Calculated properties

Calculations on MgSnF6 (magnesium hexafluorostannate) in #149 with GGA-PBEsol yield a lowest Γ-point phonon frequency excluding acoustic modes (imaginary reported as negative) of 123.6 1/cm, a relative permittivity ε_r (electronic contribution, averaged over directions) of 2.217, a long-wavelength refractive index n_∞ averaged over polarisation directions of 1.489 and an optical birefringence (extraordinary minus ordinary) of 0.009.
Calculations on GaPdY2 in #38 with MACE-MPA-0 (machine-learned potential) yield a Hill-averaged shear modulus G_H of 23.98 GPa, a Hill Young's modulus E_H of 64.17 GPa, a polycrystalline Poisson's ratio ν (Hill average) of 0.338, a longitudinal sound speed in the polycrystalline material of 3.945 km s⁻¹, an aggregate shear-wave velocity V_S of 1.951 km s⁻¹ and a Debye characteristic temperature from elastic data of 228.2 K.
With HSE12, we obtain for RhRuMnGe in #216 a net magnetization of 1.1 μ_B/atom.
Calculations on BiInTi6 in #200 with r²SCAN+rVV10 yield a formation energy from the elements of -0.2 eV/atom.
Calculations on GaCu2ScO4 in #164 with RS-DDH yield a calculated E_g (direct) of 3.593 eV.
Calculations on Ni3W in #221 with MACE-MPA-0 (machine-learned potential) yield a Hill-averaged shear modulus G_H of 63.51 GPa, a Hill Young's modulus E_H of 173.3 GPa, a second-order elastic constant C11 of 271.2 GPa, a second-order elastic constant C12 of 183.1 GPa, a second-order elastic constant C44 of 81.14 GPa and a polycrystalline Poisson's ratio ν (Hill average) of 0.364.
Calculations on Ag2AuNi5 in #42 with r²SCAN (remark: doubtful) yield a highest phonon frequency at q = 0 for the cell used in the calculation of 255.1 1/cm and a mixing energy relative to Au3Ag and Ni3Ag in the Pmm2 structure of 23.29 meV atom⁻¹.
Calculations on TiLiNO in #59 with GGA-PBEsol yield a formation energy from the elements of -2.1 eV/atom.
Calculations on HfSi2GeO8 in Cmm2 with DFT-LDA yield an electron effective mass m* of 0.47 m0.
Calculations on PdPtNi2V2 in #25 (under biaxial strain of -1.5% in the (100) plane, other dimensions fixed) with GGA-PBEsol (remark: without LO-TO splitting) yield a highest optical phonon frequency at Γ of 293 1/cm.
With HSE, we obtain for Sc2AlGa in Fm-3m an average volume per atom of 19 Å^3/atom.
Calculations on LiVO3 (lithium metavanadate) in #8 with r²SCAN yield a calculated E_g (direct) of 3.294 eV. In experiments on LiVO3 (C2/c), the band gap is 3.1 eV (powder, 295 K, diffuse reflectance).
Calculations on Al4Nb2Y in #139 with GGA-PBEsol yield a second-order elastic constant C33 of 196.6 GPa, a second-order elastic constant C44 of 81.24 GPa, a polycrystalline Poisson's ratio ν (Hill average) of 0.227, a longitudinal sound speed in the polycrystalline material of 6.710 km s⁻¹, an aggregate shear-wave velocity V_S of 3.990 km s⁻¹ and a Debye characteristic temperature from elastic data of 500.1 K.
Calculations on In2Co3Ge2 in #71 with HSE03 yield an average volume per atom of 15 Å^3/atom.
With r²SCAN, we obtain for SnGeSTe in #8 (remark: without LO-TO splitting) a highest optical phonon frequency at Γ of 258 1/cm.
Calculations on AgCuZrMg in #216 with r²SCAN yield a DOS within ~0.2 eV of E_F of 0.454 states/eV per atom, a ⟨v_F⟩ of 5.044 10⁵ m/s, a direction-averaged Drude plasma frequency of 4.252 eV and a product of resistivity and electron mean free path, averaged over directions of 15.36 10⁻¹⁶ Ω m².